Q: What does DFT-PBEsol give for Ga$_3$P$_2$As (I$\bar{4}$m2)?
A: The volume is 20.9 Å³ per atom.

Q: What does optB86b-vdW give for ordered Cr$_3$Sn$_{0.5}$Ge$_{0.5}$ (P$\bar{3}$m1) (2 + 2 superlattice)?
A: The volume is 13.1 Å³ per atom.

Task: estimate the HISS result for Cr$_2$Co (Fd$\bar{3}$m).
Answer: volume 10.9 Å³ per atom

As measured, KTaO3 (Pm-3m) has a volume of 12.69 Å³/atom (298 K, diffraction).
Task: estimate the DFT-PBEsol result for KTaO$_3$ (Pm$\bar{3}$m).
Answer: volume 12.7 Å³ per atom

Q: What does MACE-MPA-0 (machine-learned potential) give for CeCoSiH (P4/nmm)?
A: The volume is 14.2 Å³ per atom.

Q: What does DFT-r2SCAN give for Cr$_4$Mn$_6$AlIn (P4/mmm) (1 + 1 superlattice)?
A: The volume is 11.8 Å³ per atom.

Task: estimate the DFT (LDA) result for AgAu (P4/nmm) (4 + 4 superlattice).
Answer: volume 16.6 Å³ per atom

Task: estimate the EAM (force field) result for Ti$_2$CuAl$_2$ (I4mm) (remark: doubtful: it relaxed to a cell whose proportions differ from the given one's by over 8%).
Answer: volume 16.3 Å³ per atom

Q: What does DFT-PBEsol give for GdLuO3 (P3m1) (1 + 1 superlattice)?
A: The volume is 13.2 Å³ per atom.

Q: What does PET-OMAD-S (machine-learned potential) give for ordered CdSe$_{0.5}$S$_{0.5}$ (P3m1) (1 + 1 superlattice)?
A: The volume is 26.4 Å³ per atom.

Q: What does PET-OMAD-S (machine-learned potential) give for Y$_3$Ru$_2$Cd (P4/mmm)?
A: The volume is 20.9 Å³ per atom.

Q: What does DFT-PBEsol give for U$_2$CuNiP$_4$ (P2$_1$/m) (2 + 2 superlattice)?
A: The volume is 15.6 Å³ per atom.

Q: What does DFT-HSE06 give for BaSrIn$_2$Sn$_2$H$_2$ (Pm) (1 + 1 superlattice)?
A: The volume is 25.8 Å³ per atom.

Task: estimate the EAM (force field) result for Co$_2$Cu$_2$NiAg (Amm2) (1 + 1 superlattice).
Answer: volume 12.5 Å³ per atom

Q: What does DFT-PBEsol give for Ba$_8$PbGeP$_2$ (P4/mmm) (1 + 1 superlattice)?
A: The volume is 39.8 Å³ per atom.

Task: estimate the DFT-PBEsol result for CuPdAu$_2$Ni$_2$Sn$_4$ (P3m1) (1 + 1 superlattice).
Answer: volume 17.7 Å³ per atom

Q: What does BEEF-vdW give for gamma TiAl?
A: The volume is 16.2 Å³ per atom.

When MoAs2 (C2) is measured, the volume is 16.77 Å³/atom (diffraction).
Task: estimate the DFT-r2SCAN result for MoAs$_2$ (C2/m).
Answer: volume 17.0 Å³ per atom

Q: What does DFT-PBEsol give for OsAl$_2$ (Pnma)?
A: The volume is 13.9 Å³ per atom.

Q: What does MACE-MPA-0 (machine-learned potential) give for FePd2Ag (P4/mmm)?
A: The volume is 15.3 Å³ per atom.

Task: estimate the DFT-PBEsol result for TiMgGa (P6$_3$/mmc).
Answer: volume 16.7 Å³ per atom

Q: What does MACE-MPA-0 (machine-learned potential) give for Cu$_2$AuGaSe$_2$S$_2$ (P$\bar{4}$2m) (2 + 2 superlattice)?
A: The volume is 21.4 Å³ per atom.

Q: What does PET-OMat-S (machine-learned potential) give for ZrMnGeC (P-6m2)?
A: The volume is 13.8 Å³ per atom.

As measured, CuGaO2 (R-3m) has a volume of 11.32 Å³/atom (diffraction).
Q: What does SevenNet-0 (machine-learned potential) give for delafossite CuGaO$_2$ (R$\bar{3}$m)?
A: The volume is 11.3 Å³ per atom.

Task: estimate the DFT-r2SCAN result for Ga$_2$SSe$_2$ (I4$_1$md).
Answer: volume 27.6 Å³ per atom

Task: estimate the DFT-PBEsol result for BaSrCa2Ag2 (C2/m) (2 + 2 superlattice).
Answer: volume 33.7 Å³ per atom

Q: What does DFT-r2SCAN give for Mg2YSiGe (Cmmm) (1 + 1 superlattice)?
A: The volume is 20.5 Å³ per atom.

When GaAs (F-43m) is measured, the volume is 22.59 Å³/atom (diffraction).
Task: estimate the DFT-r2SCAN result for wurtzite GaAs (P6$_3$mc).
Answer: volume 22.8 Å³ per atom

Task: estimate the DFT-PBEsol result for Ti$_6$AlSn (P$\bar{6}$m2) (1 + 1 superlattice).
Answer: volume 16.8 Å³ per atom

Q: What does DFT-HSE06 give for SrCaAg$_2$AsP (P$\bar{3}$m1) (2 + 2 superlattice)?
A: The volume is 23.0 Å³ per atom.

Task: estimate the DFT-r2SCAN result for Mn$_2$CoAl (F$\bar{4}$3m).
Answer: volume 12.9 Å³ per atom

Q: What does PET-OMat-S (machine-learned potential) give for ordered Fe$_3$Si$_{0.5}$Ge$_{0.5}$ (Pm$\bar{3}$) (1 + 1 superlattice)?
A: The volume is 11.7 Å³ per atom.